When TiNbB3 [Cmcm] is calculated with r²SCAN, the avg. Im ε_inter for λ from 800 to 2500 nm is 36.

We ran r²SCAN+U on tetragonal WTaCaO₆ [P4₂nm] and found that its magnetic moment per atom is 0.1 μB per atom.

When orthorhombic La₂Ba₂O₅ [Pnma] is calculated with r²SCAN, the bulk modulus B is 67 GPa.

When trigonal Cd₂SrCs₃Br₉ [P3̄m1] is calculated with r²SCAN+rVV10, the energy above hull (E_hull) is 26 meV/atom, the cohesive energy Ec is 3.09 eV atom⁻¹ and the mass density is 4.45 g cm⁻³.

When La2In3 [Fdd2] is calculated with r²SCAN, the absorption cross section per unit volume of a small sphere in water from 400 to 700 nm is 17 μm²/μm³ and the absorption cross section per unit volume of a small sphere in water from 700 to 1350 nm is 4.7 μm²/μm³.

When tetragonal Ga₄Pt₃Ca [P4/mmm] is calculated with r²SCAN, the real part of the dielectric function at 633 nm is -13 and the imaginary part of the dielectric function at 633 nm is 8.7.

When Pd3AuTe8 [C2/m] is calculated with r²SCAN+rVV10, the palladium 4d density of states at the Fermi energy per eV per palladium atom is 0.35, the gold 5d density of states at the Fermi energy per eV per gold atom is 0.24, the tellurium 5s density of states at the Fermi energy per eV per tellurium atom is 0.035 and the tellurium 5p density of states at the Fermi energy per eV per tellurium atom is 0.59.

When rhombohedral Bi₄Ir [R3̄m] is calculated with r²SCAN+rVV10, the intraband plasma frequency is 1.42 eV, the rms Fermi velocity ⟨v_F²⟩^(1/2) is 3.31 ×10⁵ m/s, the ρ0 × λ is 93.8 ×10⁻¹⁶ Ω m², the ωp,min is 1.41 eV, the maximum plasma energy ħω_p is 1.42 eV and the resistivity × MFP along the best axis is 92.3 ×10⁻¹⁶ Ω m².

When tetragonal InPd₂BaGe [P4/nmm] is calculated with r²SCAN, the magnitude of CQ(In) is 84.7 MHz, the highest NQR transition frequency for In is 14.1 MHz, the principal component of the electric field gradient at the germanium site is -1.30 ×10²¹ V/m², the (Vxx − Vyy)/Vzz at the Ge site is 0.00, the magnitude of CQ(Ge) is 6.18 MHz and the highest NQR transition frequency for Ge is 1.03 MHz.

When orthorhombic Ga₃PtZr₄ [Pmm2] is calculated with r²SCAN, the volume per atom is 19 Å3/atom.

When La4GeAsSe2 [P2/m] is calculated with r²SCAN+rVV10, the stiffness coefficient c46 is 20.3 GPa.

We ran r²SCAN on hexagonal Rh₃ZrGe₂ [P6₃/mmc] and found that its average Bader charge of Zr is 1.79 e, its average Bader charge of Rh is -0.74 e and its average Bader charge of Ge is 0.21 e.

When CrNpF6 [R-3] is calculated with r²SCAN+U shifted to the HSE06 gap, the theoretical onset–gap separation (E_onset − E_gap) is 0.01 eV, the optical absorption edge at 10 μm⁻¹ (direct transitions only) is 2.60 eV, the direct absorption coefficient at 589 nm is 0.00 per μm and the photovoltaic efficiency limit of a 0.5 μm film from direct optical transitions is 11.1 %.

When La8RuAg2C [P-1] is calculated with r²SCAN, the stiffness coefficient c11 is 47.9 GPa, the stiffness coefficient c12 is 26.9 GPa, the stiffness coefficient c13 is 25.0 GPa, the stiffness coefficient c22 is 61.7 GPa, the stiffness coefficient c23 is 29.4 GPa and the stiffness coefficient c33 is 63.7 GPa.

We ran r²SCAN on tetragonal Fe₂TbGe₂ [I4/mmm] and found that its absorption cross section per unit volume of a small sphere in water from 400 to 700 nm is 18 μm²/μm³ and its absorption cross section per unit volume of a small sphere in water from 700 to 1350 nm is 5.7 μm²/μm³.

We ran r²SCAN on cubic SnMn₄Nb [F4̄3m] and found that its volume per atom is 15 Å3/atom.

Experiment gives ZnBaP2O7 (P-1) a volume of 13.01 Å³/atom (diffraction). We ran r²SCAN on triclinic ZnBaP₂O₇ [P1̄] and found that its volume per atom is 13 Å3/atom.

We ran r²SCAN+U on Li4MnFe3(BO3)4 [P1] and found that its formation enthalpy is -2.3 eV atom⁻¹.

When Pb2Cu(PO4)2 [C2/m] is calculated with r²SCAN, the effective mass of electrons is 11.00 mₑ.

We ran r²SCAN on tetragonal Ga₃Zn₄Ca₂Ge [P4̄m2] and found that its unscreened Drude plasma frequency ħω_p is 5.66 eV, its lowest bare plasma energy over all polarisations is 4.44 eV, its energy of the lowest plasmon mode is 13.13 eV, its −Re(ε)/Im(ε) at a wavelength of 633 nm is 0.07, its total solar absorptance of an opaque surface is 37 % and its visible light transmittance of a 10 nm film is 23 %.

We ran r²SCAN on rhombohedral Sr₆CaZrB₆O₁₈ [R3̄] and found that its energy offset between the first and second valence bands is 0.00 eV.

We ran r²SCAN+rVV10 on monoclinic CaBa₃P₂Cl₂ [Cm] and found that its volume per atom is 32 Å3/atom.

When Heusler AlHfCu₂ is calculated with r²SCAN, the ε″ (interband, 3 eV) is 10 and the ε″ (interband, 5 eV) is 11.

We ran r²SCAN on orthorhombic In₂Pd₂Ba₇ [Cmmm] and found that its magnitude of CQ(In) is 99.2 MHz and its highest NQR transition frequency for In is 15.5 MHz.